Compound  Symmetry  System  Theory  Result  experiment
CuSn4  Ccce  -2% uniaxial strain along [010]  WC  density of states within about 0.2 eV of the Fermi level 0.453 states/eV per atom  -
rhombohedral zinc zirconium titanium oxide Zn2ZrTiO6  R3, rhombohedral  -  DFT (PBE)  density 5.348 g/cm³; mean distance to the nearest neighbour 1.981 Å; lattice constant a 5.278 Å; lattice constant c 14.12 Å; mean distance from the Zn site to its 6 nearest neighbours 2.179 Å  -
hexagonal InN (indium nitride)  P-6m2, hexagonal  WC-type before relaxation  PBE+D3(BJ)  volume 13.2 Å³ per atom  InN (P63mc): volume 15.39 Å³/atom (diffraction)
rhombohedral bismuth gallium nitride BiGaN2  R-3m, rhombohedral  -  PET-MAD-S 1.6 (machine-learned potential)  bulk modulus 181 GPa  -